Simulation summary

## NaGeSb (P6$_{3}$mc)
HSE06 results
electron band mass: 0.23 m_0

## Al$_{3}$NP$_{2}$ (Imm2), at 15 gigapascals
r2SCAN results
remark: without LO-TO splitting
highest-frequency Γ mode without LO–TO splitting: 758 cm⁻¹

## NbFe$_{4}$ (I4/mmm)
r2SCAN results
remark: without LO-TO splitting
highest-frequency Γ mode without LO–TO splitting: 279 cm⁻¹

## BaSrLa$_{2}$I$_{10}$ (C2)
r2SCAN results
hole conductivity effective mass (directional harmonic mean): 0.694 m_0
highest phonon frequency at q = 0 for the cell used in the calculation: 137.8 cm⁻¹

## Cu$_{2}$As (P4/nmm)
PBEsol results
resistivity ρ at 300 K: 12.8 μΩ-cm

## ScZr$_{3}$Al$_{2}$ (P$\bar{4}$m2)
revTPSS results
remark: doubtful: it includes the strain energy of another functional's geometry
formation enthalpy: -0.21 eV/atom

## In$_{5}$Al$_{2}$Sb$_{3}$As$_{4}$ (R3m)
PBEsol results
formation enthalpy: -0.14 eV/atom

## orthorhombic copper metagermanate
PBEsol+DMFT results
remark: not the ground state
largest paramagnetic-state d-shell local moment at long times: 0.862 μB
largest equal-time local magnetic moment of any d shell: 0.940 μB

## HfW$_{3}$B$_{4}$ (Pmm2)
r2SCAN results
formation enthalpy: -0.53 eV/atom

## indium(II) sulfide (Pnnm), biaxially strained by -1% in the (100) plane
PET-OMat-S (machine-learned potential) results
E$_{strained}$ − E$_{unstrained}$: 0.746 meV per atom
⟨σ$_{∥}$⟩ (tension positive): -0.467 GPa

## Rb$_{2}$YScSe$_{3}$S (Pm)
SevenNet-0 (machine-learned potential) results
aggregate shear-wave velocity V$_{S}$: 2.223 km/s
elastic Debye temperature θ$_{D}$: 239.9 K

## orthorhombic PdSn
r2SCAN results
unit-cell parameter a: 6.145 Å
b: 3.907 Å
unit-cell edge length c: 6.482 Å
volumetric mass density: 9.610 g cm⁻³
mean nearest-neighbor separation: 2.664 Å
mean Pd–neighbor distance (10 nearest neighbors): 2.908 Å
expt.: a = 6.13, b = 3.87, c = 6.32 Å (diffraction, on the paper's own axes)